formula, space group, system, functional, remark, volume per atom [A^3/atom], observed
Mn3FeNi2, P4/mmm, -, PBEsol, -, 11.4, -
GaB3Sb4, "Pmm2, #25", -, r²SCAN, -, 20.5, -
cubic double perovskite Sr2MnWO6, -, -, PBEsol, doubtful, 11.5, Sr2MnWO6 (P21/c): volume = 12.92 Å³/atom (diffraction)
Cs2SrMnI5Br, "I4mm, #107", -, MACE-MPA-0 (machine-learned potential), -, 45.0, -
Sr2HgO2Cl2, "C2/m, #12", +0.5% biaxial strain in the (001) plane, r²SCAN, -, 22.2, -
Hf2CS MAX phase, P63/mmc, -, r2SCAN+SOC, -, 14.8, -
MgAl2Se4 (magnesium aluminum selenide), "P-42m, #111", -, rev-vdW-DF2, -, 25.2, -
HfSe2Cl2, "P-1, #2", -, rVV10, -, 25.5, -
CsCl-type CuPd, -, -, r²SCAN, -, 13.3, volume = 13.34 Å³/atom (diffraction)
Li2AuInCl6 (lithium gold indium chloride), "R3, #146", -, PBEsol, -, 21.5, -
Hf2N2Te, "P63/mmc, #194", -, r²SCAN, -, 16.3, -
ordered Mo0.375W0.625, "I-4m2, #119", -, r²SCAN, -, 15.8, -
CoNiCuSn2, P3m1, -, HSE06, -, 15.5, -
GaAl4AsSb4, "R3m, #160", +1.5% biaxial strain in the (0001) plane, PBEsol, -, 28.5, -
SnS2 (tin sulfide), "Pna21, #33", -, PBEsol, -, 27.3, -
ScIn3AlN5 (scandium indium aluminum nitride), "R3m, #160", +2% uniaxial strain along [1-100], SevenNet-l3i5 (machine-learned potential), -, 14.8, -